Cd3Zn2Se2Te3 [R3m] / r2SCAN+D3(BJ) / volume: 29.4 Å³ per atom
BaSr3SnGe3 (barium strontium tin germanide) [Pmm2] / DFT-r2SCAN / volume: 31.6 Å³ per atom
intermetallic MnCo2Sn4 [R-3m] / DFT-HSE06 / volume: 16.6 Å³ per atom
TiIrGe (titanium iridium germanide) [F-43m] / DFT (LDA) / volume: 16.7 Å³ per atom
CoPd3Ni4 [P4/mmm] / WC / calculated band gap: 0.00 eV
Cd1 Mg1 S1 Se1 [Cc] / DFT-PBEsol / volume: 25.3 Å³ per atom
GaNbO4 (gallium niobium oxide) [C2/m], biaxial ε∥ = +1.5%, (001) plane / r2SCAN+D3(BJ)-ATM / volume: 12.6 Å³ per atom [measured: unstrained GaNbO4 (C2): volume 12.59 Å³/atom (diffraction)]
Cd1 Hg1 Mg1 Te4 Zn1 [Cm], biaxial ε∥ = -3%, (010) plane / PBEsol+D3 / energy relative to the unstrained cell: 8.205 meV/atom / mean in-plane stress, positive in tension: -1.118 GPa
La2ZnHfO6 [R-3] / RS-DDH / calculated band gap: 6.42 eV
CaAuF5 (calcium gold fluoride) [P-1] / DFT-PBEsol (remark: without LO-TO splitting) / highest zone-center phonon frequency: 598 cm⁻¹
InTaO4 [C2/m] / DFT-r2SCAN (remark: without LO-TO splitting) / highest zone-center phonon frequency: 911 cm⁻¹ [measured: InTaO4 (P2/c): highest zone-centre phonon 829 cm⁻¹ (powder, Raman scattering)]
AuSi (gold silicide) [Pnma], cell parameters taken from AuAl / DFT-PBEsol / lowest optical phonon at the zone centre (negative if imaginary): 32.25 cm⁻¹
Mo2Ge [P4/nmm] / PET-MAD-S 1.6 (machine-learned potential) / volume: 15.5 Å³ per atom
Hf2 S2 Se3 Te1 V1 [Cm] / r2SCAN+D3(BJ) / mean distance from Hf to its 6 nearest neighbours: 2.670 Å / mean distance from V to its 6 nearest neighbours: 2.533 Å
CsAgMgTe2 (cesium silver magnesium telluride) [I-4m2] / DFT-r2SCAN / density: 5.087 g/cm³ / mean distance to the nearest neighbour: 3.088 Å / lattice constant a: 4.608 Å / lattice constant c: 16.00 Å / mean distance from the Mg site to its 8 nearest neighbours: 3.060 Å
Mn4BC [I422] / DFT (LDA) / lowest optical phonon at the zone centre (negative if imaginary): -136.7 cm⁻¹